LiPb (R-3m): theory against experiment

### Volume
| source | value | notes |
|---|---|---|
| r²SCAN | 23.53 Å³/atom | calculated |
| expt. | 22.21 Å³/atom | diffraction |